AgCuAl2 intermetallic (P63mc) by HSE12s => mean atomic volume 16 Å³/atom
Ca2In3GaTe8 (calcium indium gallium telluride) (Pm), biaxial ε_∥ = +3.6%, (010) plane by HSEsol => mean atomic volume 34 Å³/atom
Si2S3O (C2), +2% biaxial strain in the (010) plane by r2SCAN meta-GGA => mean atomic volume 21 Å³/atom
NaHS (C2) by DFT (PBEsol) => mean atomic volume 22 Å³/atom
thortveitite (Sc2Si2O7) by DFT (PBEsol) => mean atomic volume 12 Å³/atom; vs measured: volume 11.47 Å³/atom (diffraction)
β-PbO2 (P42/mnm), biaxial ε_∥ = -2.4%, (100) plane by vdW-DF3-opt1 => mean atomic volume 14 Å³/atom; vs measured: unstrained PbO2 (P42/mnm): volume 13.88 Å³/atom (diffraction)
CaF2-type FeSi2, biaxial ε_∥ = +1.2%, (001) plane by DFT (PBEsol) => mean atomic volume 13 Å³/atom; vs measured: unstrained FeSi2 (P4/mmm): volume 12.47 Å³/atom (diffraction)
CdTi2C (cadmium titanium carbide) (Cm) by PET-OMat-S (machine-learned potential) => mean atomic volume 15 Å³/atom
CaIr2SiGe (I4mm), +2% biaxial strain in the (100) plane by PET-OMat-S (machine-learned potential) => mean atomic volume 18 Å³/atom
TiNiGa intermetallic (P-62m), biaxial ε_∥ = +0.5%, (10-10) plane by HSE06 hybrid DFT => mean atomic volume 14 Å³/atom; vs measured: unstrained TiNiGa (P-62m): volume 14.08 Å³/atom (diffraction)
Cu2HgSiS4 (I-42m) by DFT (PBEsol) => mean atomic volume 19 Å³/atom
SnPbGe3Si3 (Pm) by GFN1-xTB (tight binding) => mean atomic volume 26 Å³/atom
hexagonal Ni3Sn by optPBE-vdW => mean atomic volume 13 Å³/atom; vs measured: volume 12.89 Å³/atom (diffraction)
Zr4Cu intermetallic (I4/mmm) by DFT (PBEsol) => mean atomic volume 20 Å³/atom
CSbO3 (R-3m) by DFT-LDA => mean atomic volume 12 Å³/atom
BaCu3O4 (barium copper oxide) (Cmmm), +3% axial strain in the [001] direction by BEEF-vdW => mean atomic volume 16 Å³/atom; vs measured: unstrained BaCu3O4 (Cmmm): volume 14.97 Å³/atom (diffraction)
ordered Rb0.5K2.5P (P3m1) by HSE06 hybrid DFT => mean atomic volume 36 Å³/atom
PtSnO (platinum tin oxide) (P3m1) by r²SCAN+rVV10 => mean atomic volume 16 Å³/atom
CrB-type NiB by DFT (PBEsol) => mean atomic volume 8 Å³/atom; vs measured: volume 8.02 Å³/atom (diffraction)
In3AlN4 (Pm) by r2SCAN meta-GGA => mean atomic volume 14 Å³/atom
Zr2C (zirconium carbide) (R-3m) by DFT (PBEsol) (remark: doubtful: two programs disagree under PBEsol) => mean atomic volume 17 Å³/atom
ordered CdTe0.75S0.25 (P-43m) by PET-OMAD-S (machine-learned potential) => mean atomic volume 32 Å³/atom
ScTaO4 (scandium tantalum oxide) (C2/c), biaxial ε_∥ = -3.6%, (001) plane by r2SCAN meta-GGA => mean atomic volume 11 Å³/atom
NiAuSn2 intermetallic (P-3m1) by HSE06 hybrid DFT => mean atomic volume 19 Å³/atom